First-principles data

SCAN run on Pb2SnSe3 (Pmmm) finished: electronic density of states near the Fermi level (within about 0.4 eV) = 0.340 states/eV per atom
MACE-MPA-0 (machine-learned potential) run on B2NSb (#160) (remark: doubtful: it relaxed to a cell whose proportions differ from the given one's by over 8%) finished: V/N = 11.2 Å³/atom
DFT (PBEsol) run on HfNb2TiO8 (#35), -1.5% uniaxial strain along [001] (remark: doubtful) finished: electronic density of states near the Fermi level (within about 0.4 eV) = 0.490 states/eV per atom, degree of spin polarisation around EF = 21.21 %
WC run on Pb2HfSnO6 (#123) (remark: doubtful: it includes the strain energy of another functional's geometry) finished: ΔHf = -1.98 eV/atom
DFT (PBEsol) run on GaAl7N8 (#156) finished: hole effective mass mh* harmonically averaged over directions = 0.792 mₑ
vdW-DF run on SiIn (P63mc) finished: V/N = 29.9 Å³/atom
GW (G0W0@PBE) run on B3N2As (#8), on the lattice of B3N2P finished: theoretical smallest direct gap = 2.198 eV
DFT (PBE) run on BiSb (#194) finished: volumetric mass density = 8.269 g/cm^3, mean distance to the closest neighbouring atom = 3.219 Å, cell parameter a = 4.427 Å, lattice constant c = 7.826 Å, shortest interatomic distance involving Bi = 3.219 Å [experiment: BiSb (R-3m): density = 8.392 g/cm³ (284.15 K, specific gravity of Bi-Sb alloy)]
DFT-LDA run on CuZn3Sn2 (Pmm2), +1.5% biaxial strain in the (100) plane finished: V/N = 18.5 Å³/atom
HSE06@PBE run on Li6SbBi (#166), +1% biaxial strain in the (0001) plane finished: theoretical smallest direct gap = 1.656 eV
DFT (PBE) run on Mg4TeSe3 (#160), -1% biaxial strain in the (0001) plane finished: strain perpendicular to the (0001) plane = 0.759 %
r2SCAN meta-GGA run on Ge2CO6 (#5), +4.5% shear strain between [010] and [100] finished: theoretical smallest direct gap = 4.492 eV
DFT-LDA run on NbSn2S3Se3 (#156), -4.5% biaxial strain in the (0001) plane, other dimensions held (remark: doubtful: it includes the strain energy of another functional's geometry) finished: elastic strain energy = 35.89 meV/atom
r2SCAN meta-GGA run on KRb3Ni2O4 (#38), -1.2% biaxial strain in the (001) plane finished: total magnetic moment per atom = 0.40 μB/atom
PET-OMAD-S+D3(BJ) (machine-learned potential) run on 1T-SnS2 finished: bulk modulus B0 = 44 GPa [experiment: bulk modulus = 27.9 GPa]
SevenNet-0 (machine-learned potential) run on Be12Cr (#139) finished: Hill-averaged shear modulus GH = 60.28 GPa, Young's modulus (Voigt–Reuss–Hill average) = 161.2 GPa, C11 = 281.5 GPa, C12 = 116.4 GPa, C13 = 114.2 GPa, C33 = 233.2 GPa
PET-OMat-S (machine-learned potential) run on CdZnTe2 (#160) finished: V/N = 32.9 Å³/atom
DFT (PBEsol) run on TiWMo2Si8 (I-4m2) finished: V/N = 13.5 Å³/atom
PET-OMat-S (machine-learned potential) run on Th2Ag (I4/mcm) finished: V/N = 28.3 Å³/atom [experiment: volume = 28.06 Å³/atom (diffraction)]
DFT (PBE) run on BaSrFe4 (C2221) finished: cell parameter a = 8.989 Å, b lattice parameter = 9.166 Å, lattice constant c = 6.253 Å
WC run on Ga2AlN3 (#186) (remark: doubtful: it includes the strain energy of another functional's geometry) finished: ΔHf = -0.81 eV/atom
r2SCAN meta-GGA run on rock-salt CdTe (Fm-3m), -2.25% uniaxial strain along [110], other dimensions held finished: electronic density of states near the Fermi level (within about 0.2 eV) = 0.332 states/eV per atom, average Fermi velocity = 5.217 10⁵ m/s, elastic strain energy = 4.189 meV/atom, stress along the uniaxial loading direction (positive for tension) = -1.966 GPa
vdW-DF-cx run on Sn2Si6C5Ge3 (#156) finished: electronic density of states near the Fermi level (within about 0.4 eV) = 0.164 states/eV per atom
DFT (PBE) run on Li3SbTe3S (#160) finished: frequency of the lowest Γ-point optical mode (negative values denote imaginary frequencies) = 35.91 cm^-1
rev-vdW-DF2 run on Sr2Bi2Se5 (#164) finished: conduction-band effective mass = 0.19 mₑ
DFT (PBEsol) run on Sc3InAlN5 (R3m), +2% biaxial strain in the (0001) plane finished: hole effective mass mh* harmonically averaged over directions = 0.596 mₑ, elastic strain energy = 12.51 meV/atom, average in-plane stress (σxx + σyy)/2 (tensile > 0) = 9.118 GPa
PET-OMAD-S (machine-learned potential) run on α-Si3N4 (P31c), -1.5% biaxial strain in the (11-20) plane finished: elastic strain energy = 6.688 meV/atom, average in-plane stress (σxx + σyy)/2 (tensile > 0) = -6.808 GPa
DFT (PBEsol) run on CrTaC2 (#166), spins ferromagnetic finished: electronic density of states near the Fermi level (within about 0.4 eV) = 0.564 states/eV per atom, degree of spin polarisation around EF = 33.30 %, highest spin moment of any atom = 1.710 μB
DFT (PBE) run on W, +1% biaxial strain in the (001) plane (remark: doubtful) finished: elastic strain energy = 5.223 meV/atom
MACE-MPA-0 (machine-learned potential) run on Sr2ZrRuO6 (#127), +2% uniaxial strain along [110] finished: V/N = 13.6 Å³/atom
HSE06@PBE run on Ba3HfZr2O9 (#65), +1.5% biaxial strain in the (001) plane finished: theoretical Eg = 5.01 eV
PW91 run on TlPbI3 (#221) finished: hole effective mass mh* harmonically averaged over directions = 0.120 mₑ